Computed values

Q: What does MACE-MPA-0 (machine-learned potential) give for Hf1 O6 Pd2 [#162]?
A: The bulk modulus is 198 GPa.

Q: What does DFT (r2SCAN) give for Li3GaI4 [I4/mmm]?
A: The mean atomic volume is 29.8 A^3/atom.

Task: estimate the DFT-PBEsol result for Au2SiS3 [Cc].
Answer: bulk modulus 20 GPa

Task: estimate the DFT-PBEsol result for Ge1 Hf1 N2 O1 [#107] (remark: without LO-TO splitting).
Answer: highest Γ-point phonon frequency 863 1/cm

Q: What does r2SCAN+rVV10 give for H4 P3 Ra4 Sb1 [#160]?
A: The effective mass of electrons is 0.51 m₀.

Q: What does AM05 give for Al1 As3 Ga3 P1 [#156] (+2% equibiaxial strain in (0001))?
A: The mean atomic volume is 22.9 A^3/atom.

Task: estimate the DFT-PBEsol result for O4 Tl3 V1 [#44] (under uniaxial strain of -0.75% in the [100] direction).
Answer: softest optical mode frequency at q = 0 (negative if unstable) 22.19 1/cm, mean clamped-ion dielectric constant 5.833 and directionally averaged long-wavelength refractive index 2.415

Task: estimate the DFT-PBEsol result for Cd1 Hg1 Se1 Te1 [#160] (+2% equibiaxial strain in (0001)).
Answer: mean atomic volume 32.1 A^3/atom

Task: estimate the optPBE-vdW result for ceria (CeO2) (+1.5% equibiaxial strain in (111)).
Answer: mean atomic volume 13.9 A^3/atom
In experiments on unstrained CeO2 (Fm-3m), the volume is 13.19 Å³/atom (295 K, diffraction).

Q: What does PET-OMAD-S (machine-learned potential) give for Bi4 Rh4 S1 Se3 [#146] (under uniaxial strain of +1.6% in the [11-20] direction, other dimensions fixed) (remark: without LO-TO splitting)?
A: The highest Γ-point phonon frequency is 282 1/cm.

Task: estimate the DFT (r2SCAN) result for La1 Mn1 O6 Sb1 [#149] (-3% equibiaxial strain in (10-10), other strain components zero).
Answer: softest optical mode frequency at q = 0 (negative if unstable) 110.9 1/cm

Task: estimate the DFT (r2SCAN) result for Ba1 Ca1 Se4 Sr2 [#10].
Answer: formation energy per atom -2.33 eV/atom

Q: What does hybrid DFT (HSE06) give for Mg1 Se2 Sn1 [#186] (under uniaxial strain of +1.6% in the [1-100] direction)?
A: The computed Eg (direct) is 2.054 eV.

Q: What does r2SCAN+D3(BJ) give for 2H-WSe2 [#194] (under uniaxial strain of -2% in the [0001] direction)?
A: The E(ε) − E(0) is 1.630 meV atom⁻¹ and the uniaxial stress (+ tensile, − compressive) is -1.249 GPa.

Task: estimate the DFT-PBEsol result for I6 Na1 Rb1 Te1 [#149].
Answer: Voigt–Reuss–Hill shear modulus 2.02 GPa, Young's modulus (Voigt–Reuss–Hill average) 5.51 GPa, C11 12.74 GPa, C12 8.73 GPa and C13 5.70 GPa

Task: estimate the hybrid DFT (HSE06) result for orthorhombic SrCuO2 (-3% equibiaxial strain in (010), other strain components zero).
Answer: E(ε) − E(0) 17.75 meV atom⁻¹ and mean biaxial stress (tension positive) -7.192 GPa

Q: What does PBEsol+SOC give for Cd2 Ru1 [#123] (remark: doubtful)?
A: The density of states within about 0.2 eV of the Fermi energy is 0.789 states/eV per atom.

Task: estimate the vdW-DF2 result for F4 N2 V1 [#2].
Answer: mean atomic volume 15.6 A^3/atom

Q: What does HISS give for MgPt2In [Cmcm]?
A: The mean atomic volume is 16.5 A^3/atom.

Q: What does DFT (r2SCAN) give for Al1 Cd3 O6 Sc1 [#160]?
A: The hole eff. mass (directional harmonic avg.) is 3.602 m₀.

Q: What does PBEsol+D3(BJ) give for ordered Mg0.5Hg0.5S [#26]?
A: The effective mass of electrons is 0.15 m₀.

Q: What does MS2 give for Ca4Au [Pm-3m] (on the lattice of Ca4Ni)?
A: The density of states within about 0.2 eV of the Fermi energy is 0.919 states/eV per atom.

Task: estimate the DFT-PBEsol result for Cu1 In1 Sn1 Te4 [#82] (remark: without LO-TO splitting).
Answer: highest Γ-point phonon frequency 178 1/cm

Task: estimate the hybrid DFT (HSE06) result for Si3 Ti2 V1 [#38].
Answer: density of states within about 0.2 eV of the Fermi energy 0.327 states/eV per atom